Ge3SnC4 in Pm by hybrid DFT (HSE06) → average DOS within approximately ±0.2 eV of the Fermi level 0.152 states/eV per atom
YbPd<sub>2</sub>Pt in P4/mmm by hybrid DFT (HSE06) (remark: doubtful: the average over energy may be far from the value at the Fermi level itself, and can even change the other way) → average DOS within approximately ±0.2 eV of the Fermi level 1.075 states/eV per atom
W<sub>2</sub>GaC in R-3m by DFT (PBEsol) → average DOS within approximately ±0.2 eV of the Fermi level 0.863 states/eV per atom, Fermi-surface average of v<sub>F</sub> 3.898 10⁵ m/s
La<sub>2</sub>PtAs<sub>2</sub> in P6<sub>3</sub>/mmc, +3% biaxial strain parallel to (0001), zero out-of-plane strain by DFT (r2SCAN) → average DOS within approximately ±0.2 eV of the Fermi level 0.072 states/eV per atom, strain energy per atom 31.59 meV/atom, average in-plane stress (σ<sub>xx</sub> + σ<sub>yy</sub>)/2 (tensile > 0) 6.239 GPa
silver bismuth telluride (AgBiTe<sub>2</sub>) in R-3m, input structure in space group P-3m1 by MS2 → cell volume per atom 28.1 Å3/atom [expt.: AgBiTe2 (P-3m1): volume = 29.89 Å³/atom (diffraction)]
Fe<sub>3</sub>Co in Immm by MACE-MPA-0 (machine-learned potential) → heat of formation -0.03 eV atom⁻¹
Ca<sub>2</sub>Au<sub>2</sub>AsSb in P3m1, +3% biaxial strain parallel to (0001), zero out-of-plane strain by DFT (PBEsol) → average DOS within approximately ±0.2 eV of the Fermi level 0.076 states/eV per atom, strain energy per atom 25.91 meV/atom, average in-plane stress (σ<sub>xx</sub> + σ<sub>yy</sub>)/2 (tensile > 0) 5.632 GPa
Lu<sub>5</sub>SbBi<sub>4</sub> in I4/m by hybrid DFT (HSE06) (remark: doubtful: it includes the strain energy of another functional's geometry) → heat of formation -1.01 eV atom⁻¹
CrAsSiO in Pmma by DFT-LDA (remark: doubtful: it includes the strain energy of another functional's geometry) → heat of formation -0.64 eV atom⁻¹
C<sub>4</sub>H<sub>5</sub>N<sub>3</sub>O<sub>5</sub> in P-1 by r²SCAN+D3(BJ) → cell length a 6.184 Å, b-axis lattice constant 6.839 Å, c-axis lattice parameter 8.134 Å, crystal density 1.828 g cm⁻³, average distance from each atom to its closest neighbor 1.137 Å, shortest N–neighbor distance in the first coordination shell 1.030 Å [expt.: a = 6.302, b = 6.923, c = 8.233 Å (single crystal, 170 K, single-crystal X-ray diffraction, on the paper's own axes)]
RhTeBr in P3m1 by PET-OMat-S (machine-learned potential) (remark: doubtful: it includes the strain energy of another functional's geometry) → heat of formation -0.50 eV atom⁻¹
Li<sub>3</sub>CrO<sub>3</sub>H<sub>3</sub> in R3 by DFT (PBEsol) → frequency of the lowest Γ-point optical mode (negative values denote imaginary frequencies) 146.9 cm^-1, ε<sub>∞</sub> (isotropic average) 4.760, direction-averaged n(0) 2.182
sodium hexafluoroiridate(IV) (Na<sub>2</sub>IrF<sub>6</sub>) in P-31m, at 2.5 GPa by DFT (r2SCAN) → cell volume per atom 12.6 Å3/atom
NbW<sub>3</sub>S<sub>2</sub>Se<sub>6</sub> in P-6m2 by GFN1-xTB (tight binding) → computed band gap 0.00 eV
SrZrSbAsO8 in Cm by DFT (r2SCAN) → cell volume per atom 15.6 Å3/atom
CoNi<sub>2</sub>Ga in P4/mmm, -3% biaxial strain parallel to (001), zero out-of-plane strain by DFT (r2SCAN) → total magnetic moment per atom 0.54 Bohr magnetons per atom
HfPt<sub>2</sub>Al in Fm-3m by RPA@r²SCAN → heat of formation -1.02 eV atom⁻¹
Sr3ZnS4 in P4/mmm by DFT (PBEsol) → Θ<sub>D</sub> (elastic) 330.3 K
BaCdMnO<sub>4</sub> in Fmm2 by DFT (r2SCAN) → heat of formation -2.04 eV atom⁻¹
hcp Ar in P63/mmc, at 1 GPa by HSE06+D3 → cell volume per atom 34.4 Å3/atom
MgGa<sub>2</sub>SnN<sub>4</sub> in Pmm2 by DFT (PBEsol) → cell volume per atom 12.1 Å3/atom
PbCd<sub>2</sub>S<sub>3</sub> in P3m1 by PBEsol+D3 → computed band gap 1.17 eV
NiAs-type zirconium monotelluride by DFT (r2SCAN) → heat of formation -0.96 eV atom⁻¹
TaMnGaC in P-6m2 by PBEsol+DMFT → largest long-lived d-shell local moment in the paramagnetic state 0.622 μB, highest instantaneous on-site magnetic moment of the d electrons 2.013 μB, quasiparticle mass enhancement 1.692
rhenium ditelluride (ReTe<sub>2</sub>) in P-6m2 by optB88-vdW → average DOS within approximately ±0.2 eV of the Fermi level 0.799 states/eV per atom
InGeBi in Pnma by MACE-MPA-0 (machine-learned potential) → cell volume per atom 26.7 Å3/atom
Ni<sub>3</sub>Co in P6<sub>3</sub>/mmc, -1.2% (0001) biaxial strain by EAM (force field) → strain energy per atom 3.978 meV/atom, average in-plane stress (σ<sub>xx</sub> + σ<sub>yy</sub>)/2 (tensile > 0) -4.955 GPa
SrRuFeO<sub>6</sub> in P-31c, -4.5% (0001) biaxial strain by DFT (PBEsol) (remark: doubtful) → cell volume per atom 12.3 Å3/atom
PbCrF6 in R-3m by DFT (r2SCAN) → average DOS within approximately ±0.2 eV of the Fermi level 0.654 states/eV per atom, spin polarization P close to the Fermi level 100 %, maximum local spin moment 2.042 μB
zinc telluride (ZnTe) in P6<sub>4</sub>22, at 6 GPa by TASK → directionally averaged hole effective mass (harmonic mean) 0.339 m0 [expt.: ZnTe (F-43m) at ambient pressure: hole mass = 0.68 m_e]
C<sub>3</sub>H<sub>9</sub>ClSn in P2<sub>1</sub>/m by HSE06+D3 → crystal density 1.951 g cm⁻³, average distance from each atom to its closest neighbor 1.257 Å, cell length a 6.245 Å, b-axis lattice constant 7.870 Å, c-axis lattice parameter 6.902 Å, lattice parameter β (conventional cell) 90.57 degrees
fluorine (F) in Fmmm by HSE06+D3 → computed direct band gap 6.008 eV